V3GeS4O (P-6m2) by CHGNet 0.3.0 (machine-learned potential) -> volume 17 Å³ per atom
HfSi3C2Ge2 (P3m1), at 12 GPa by DFT (PBE) -> volume 14 Å³ per atom
ordered Ge0.3Si0.7 (Imm2) by DFT (PBE) -> volume 21 Å³ per atom
Fe2PdAs (I-4) by DFT (PBE) -> volume 14 Å³ per atom
ordered Cd0.5Hg0.5Te (P-4m2), at 1 GPa by DFT (PBEsol) -> volume 34 Å³ per atom
Al3PAs2 (P3m1) by DFT (PBEsol) -> volume 22 Å³ per atom
Cu2Nb3S6Te (Amm2) by PET-OMAD-S (machine-learned potential) -> volume 18 Å³ per atom
CoGe2 (Cmce) by r2SCAN meta-GGA -> volume 14 Å³ per atom
GaNbC2 (P63mc) by DFT (PBEsol) -> volume 13 Å³ per atom
W2MoVS8 (Pmm2) by GFN1-xTB (tight binding) -> volume 17 Å³ per atom
ordered Hf0.25Ti0.75Si (Pm) by DFT-LDA -> volume 15 Å³ per atom
cubic TiC by r2SCAN meta-GGA -> volume 10 Å³ per atom; vs lab value: volume = 10.13 Å³/atom (diffraction)
TiV2NbSi8 (Pmm2) by r2SCAN meta-GGA -> volume 14 Å³ per atom
rocksalt NaCl (Fm-3m) by vdW-DF-C09 -> volume 22 Å³ per atom; vs lab value: volume = 22.43 Å³/atom (diffraction)
GaAlNAs (R3m), +0.5% uniaxial strain along [0001] by PET-MAD-S 1.6 (machine-learned potential) -> volume 16 Å³ per atom
fluorite TiO2 (Fm-3m) by DFT-LDA -> volume 9 Å³ per atom; vs lab value: TiO2 (P42/mnm): volume = 10.41 Å³/atom (diffraction)
MgZn5STe5 (P3m1) by r2SCAN meta-GGA -> volume 28 Å³ per atom
PtHg (P4/mmm) by r2SCAN meta-GGA -> volume 18 Å³ per atom; vs lab value: volume = 16.88 Å³/atom (diffraction)
MgZn2S2Se (P3m1), -3% biaxial strain in the (0001) plane by DFT (PBE) -> volume 21 Å³ per atom
Ba4V3O10 (Fmm2) by PBE+U -> volume 14 Å³ per atom
alpha-MgSO4 by DFT (PBEsol) -> volume 12 Å³ per atom; vs lab value: volume = 10.96 Å³/atom (4 K, diffraction)
ordered In0.25Ga0.5Al0.25As (R3m) by DFT (PBEsol) -> volume 24 Å³ per atom
Ti3MoSi4 (Pmmm), -0.75% biaxial strain in the (010) plane by r2SCAN meta-GGA -> volume 14 Å³ per atom
Sc4InB2N7 (Cm) by DFT (PBE) -> volume 12 Å³ per atom